[HSE06@PBE] W2S3Se (space group Pm): computed energy band gap = 1.3 eV
[DFT-LDA] trigonal Sn₂GeSi (space group P3m1, no. 156): electronic density of states near the Fermi level (within about 0.2 eV) = 0.235 states/eV per atom
[GGA-PBEsol] trigonal Sn₂SiGe₃ (space group P3m1, no. 156), Sb-on-Ge substitution (Sb_Ge) (next to 1 Si and 3 Sn), 1/12 substitution: a-axis length = 4.219 Å, c-axis lattice parameter = 10.39 Å, average distance from the dopant site to its 4 nearest neighbors = 2.742 Å, ΔV/V (per-atom volumes) = 2.524 %
[rVV10] TaMoSe4 (space group P-6m2): electronic density of states near the Fermi level (within about 0.4 eV) = 0.370 states/eV per atom
[PET-OMAD-S (machine-learned potential)] monoclinic InGa₂P₃ (space group Cm, no. 8), Sn-on-P substitution (Sn_P) (next to 3 Ga and 1 In), biaxially strained by -3.6% in the (112̄0) plane ({110} in cubic notation), substituted fraction 1/12: energy of substitution = 1.8 eV
[GGA-PBE] hexagonal La₃CuGeSe₇ (space group P6₃, no. 173), neutral Ge-on-Se antisite (Ge_Se) (site 2 of 3), 24 atoms/cell: max. displacement of host atoms = 0.112 Å
[r²SCAN] cubic molybdenum dioxide (001) (space group Fd3̄m, no. 227), thickness t = 6.1 Å: avg. NN distance r_NN = 1.957 Å, separation of the film's two opposite outermost atomic planes = 4.325 Å, smallest interatomic separation = 1.900 Å
[GGA-PBE] monoclinic BaNCSCl (010) (space group P2₁/m, no. 11), thickness t = 9.3 Å: electron affinity χ = 1.7 eV
[r2SCAN+D3(BJ)] orthorhombic strontium zinc oxysulfide (space group Cmcm, no. 63): average volume per atom = 17 Å3/atom
[r²SCAN] monoclinic PtNi₃Si₄ (space group Pm, no. 6): electronic density of states near the Fermi level (within about 0.4 eV) = 0.270 states/eV per atom
[r2SCAN+rVV10] IrPtGeSi (space group Pm), Al substituting for Si (next to 2 Ge, 2 Ir and 4 Pt), 12.5% Al: electronic density of states near the Fermi level (within about 0.4 eV) = 0.189 states/eV per atom
[GGA-PBE] rhombohedral CdHgSeTe (112̄0) (space group R3m, no. 160), thickness t = 9.1 Å: VBM depth below vacuum = 5.3 eV
[PET-OMat-S (machine-learned potential)] orthorhombic PtNi₃Ge₂Si₂ (space group Amm2, no. 38): K_0 = 151 GPa
[GGA-PBEsol] epsilon-iron monosilicide (001) (space group P2₁3, no. 198), thickness t = 11.1 Å (remark: doubtful): avg. NN distance r_NN = 2.281 Å, separation of the film's two opposite outermost atomic planes = 9.585 Å, smallest interatomic separation = 2.264 Å
[GGA-PBEsol] trigonal Pt₂Al₃ (101̄0) (space group P3̄m1, no. 164), thickness t = 3.7 Å: computed energy band gap = 0.0 eV
[GGA-PBEsol] MgSb2 (space group P21/m): smallest interatomic separation = 2.922 Å
[GGA-PBEsol] cubic Sc₄PdPt₃Sb₄ (space group P4̄3m, no. 215): ΔH_f = -1.2 eV atom⁻¹
[GGA-PBEsol] C15 TiCo2 (space group Fd-3m), neutral Ti-on-Co antisite, 24-atom cell, Co-rich: formation enthalpy = 1.3 eV
[PET-OMAD-S+D3(BJ) (machine-learned potential)] HgI2-type zinc chloride, freestanding sheet, thickness of 3 layers: cleavage energy E_cl = 0.3 J/m^2
[GGA-PBE] zinc-blende mercury sulfide (110), thickness t = 16.6 Å: VBM depth below vacuum = 5.5 eV [observed: HgS (phase not stated): ionisation energy 5.9 eV (photoelectric threshold)]
[SevenNet-l3i5 (machine-learned potential)] GaAlO3 (space group R32): ΔH_f = -2.4 eV atom⁻¹
[r2SCAN+rVV10] monoclinic Ga₄AlAs₄Sb (010) (space group Cm, no. 8), thickness t = 6.1 Å: electron affinity χ = 4.9 eV
[PBE+rVV10L] orthorhombic ScTaGa₂As₂ (110) (space group F222, no. 22), thickness t = 8.8 Å: electronic density of states near the Fermi level (within about 0.2 eV) = 0.303 states/eV per atom
[GGA-PBE] hexagonal aluminum diboride (101̄1) (space group P6/mmm, no. 191), thickness t = 12.2 Å (remark: doubtful: it includes the strain energy of another functional's geometry): surface energy = 1.5 J/m^2
[r2SCAN+rVV10] CdCl2-type cobalt chloride (space group R3̄m, no. 166), freestanding sheet, thickness of 4 layers: computed energy band gap = 1.5 eV [observed: CoCl2 (R-3m): band gap 3.9 eV (film, 1 layer, scanning tunnelling spectroscopy at low temperature)]
[PBE+D3(BJ)] Hf3ZrSe6Te2 (space group Pm), neutral Se vacancy (site 2 of 6), 24-atom cell: average outward displacement of the defect's nearest neighbors = 0.059 Å, max. displacement of host atoms = 0.117 Å
[r2SCAN+rVV10] trigonal TiPtSe₄ (space group P3̄m1, no. 164), neutral Se monovacancy (V_Se) (next to 3 Ti), 24 atoms/cell: electronic density of states near the Fermi level (within about 0.4 eV) = 0.393 states/eV per atom
[GGA-PBEsol] triclinic silica (space group P1, no. 1), neutral Li interstitial (Liᵢ), 24 atoms/cell: max. displacement of host atoms = 0.169 Å
[PET-OMat-S (machine-learned potential)] orthorhombic SiSn (space group Pmma, no. 51): K_0 = 52 GPa
[HSE06@PBE] 8H-ZnS (space group P63mc): computed widest band gap in the vicinity of the Fermi level = 3.175 eV, computed E_LUMO − E_HOMO = 3.175 eV [observed: band gap 3.83 eV (8H)]
[GGA-PBEsol] anatase HfO2 (space group I41/amd), (110) surface, 7.0 Å film: surface energy = 1.9 J/m^2
[GGA-PBEsol] R-niobium pentoxide (110), thickness t = 11.0 Å: electron affinity χ = 4.3 eV [observed: Nb2O5 (phase not stated): electron affinity 4.33 eV]